| Formula | Symmetry | System | Method | Remark | Result | expt. |
|---|---|---|---|---|---|---|
| MgBe2Se3 | C2 | - | HSE06 hybrid DFT | - | computed minimum direct band gap 3.66 eV | - |
| SiH3F3·H2O | P21 | - | r2SCAN+D3 | - | crystallographic density Dx 1.55 g/cc | - |
| monoclinic Li2CoSiO4 | Pc | double counting: following, kelvin: 600 | PBEsol+DMFT at 600 K | - | share of the density of states projected onto magnetic ions at the poorer gap edge in dynamical mean-field theory (0 if there is no gap or a wide band sets it) 86 %; mean long-time local moment on cobalt in dynamical mean-field theory 2.9 Bohr magnetons | - |
| rhombohedral Ca2NBr | R-3m | - | r2SCAN meta-GGA | - | crystallographic density Dx 3.55 g/cc; ΔE vs. competing phases -126 meV atom⁻¹; cohesion energy 4.21 eV/atom | - |
| monoclinic Li6Sb4S9 | C2/m | - | GGA-PBEsol | - | formation energy from the elements -0.75 eV/atom | - |
| monoclinic CoPS | P21/c | spin polarisation off | r2SCAN meta-GGA | - | modulus of rigidity (G) 127 GPa; Young's modulus 299 GPa | - |
| orthorhombic BaSi6ON8 | Pnnm | - | G0W0 with the Bethe-Salpeter equation (from r2SCAN) | estimated for the indirect exciton, with the direct one at 5.40 eV | computed G0W0+BSE optical gap 5.28 eV | - |
| tetragonal CsAuBr3 perovskite | I4/mmm | - | an optimally tuned hybrid (PBE-based, with a spin-orbit correction) | - | computed Eg^dir − Eg (optimally tuned hybrid) 0.03 eV | - |
| cubic lithium lead hydride LiPbH3 | Pm-3m | - | r2SCAN meta-GGA | - | crystallographic density Dx 6.67 g/cc; ΔE vs. competing phases 354 meV atom⁻¹; cohesion energy 2.11 eV/atom | - |
| tetragonal intermetallic ThUHg6 | P4/mmm | - | GGA-PBE | - | net magnetic moment μ 0.00 μ_B/atom | - |
| orthorhombic Ag2PbSiSe4 | I222 | - | HSE06 hybrid DFT | - | computed Eg 0.83 eV | - |
| Ruddlesden–Popper Li2SrTa2O7 | I4/mmm | - | r2SCAN meta-GGA | - | crystallographic density Dx 6.75 g/cc; ΔE vs. competing phases -1 meV atom⁻¹; cohesion energy 6.44 eV/atom | - |
| trigonal tungsten beryllium carbide WBe2C2 | P-3m1 | - | r2SCAN meta-GGA | - | net magnetic moment μ 0.00 μ_B/atom | - |
| ThPS | P4/nmm | - | r2SCAN+rVV10 | - | V/N 21.4 Å3/atom | - |
| orthorhombic barium calcium gadolinium oxide BaCaGd2O5 | Cmcm | - | GGA-PBE | - | net magnetic moment μ 0.00 μ_B/atom | - |
| orthorhombic Ni3(OH)2F4 | Pmn21 | - | r2SCAN+U | - | computed Eg 4.19 eV | - |
| NaEuSnBi | Amm2 | - | r2SCAN meta-GGA | - | crystallographic density Dx 6.45 g/cc; ΔE vs. competing phases 126 meV atom⁻¹; cohesion energy 2.75 eV/atom; total density of states (TDOS) at EF 0.35 per eV per atom | - |
| KCuZrSe3 | Cmcm | - | r2SCAN+rVV10 | - | formation energy from the elements -1.32 eV/atom | - |
| tetragonal GaPO4 | I-4 | - | r2SCAN meta-GGA | - | V/N 14.9 Å3/atom | GaPO4 (P3121): volume = 12.60 Å³/atom (173 K, diffraction) |
| monoclinic B2SeS2 | P21/m | - | HSE06 hybrid DFT | - | computed Eg 2.35 eV | - |
| Ca3SnTe4 | R-3m | - | r2SCAN meta-GGA | - | formation energy from the elements -1.49 eV/atom | - |
| KFePO4 | Pmn21 | - | r2SCAN+U+rVV10 | - | net magnetic moment μ 0.00 μ_B/atom | - |
| monoclinic lanthanum osmium carbide La7Os4C9 | C2/m | - | r2SCAN meta-GGA | - | V/N 18.3 Å3/atom | - |
| tetragonal cesium lead copper chloride Cs2PbCuCl6 | I4/mmm | - | r2SCAN+rVV10 | - | bulk modulus K 33 GPa | - |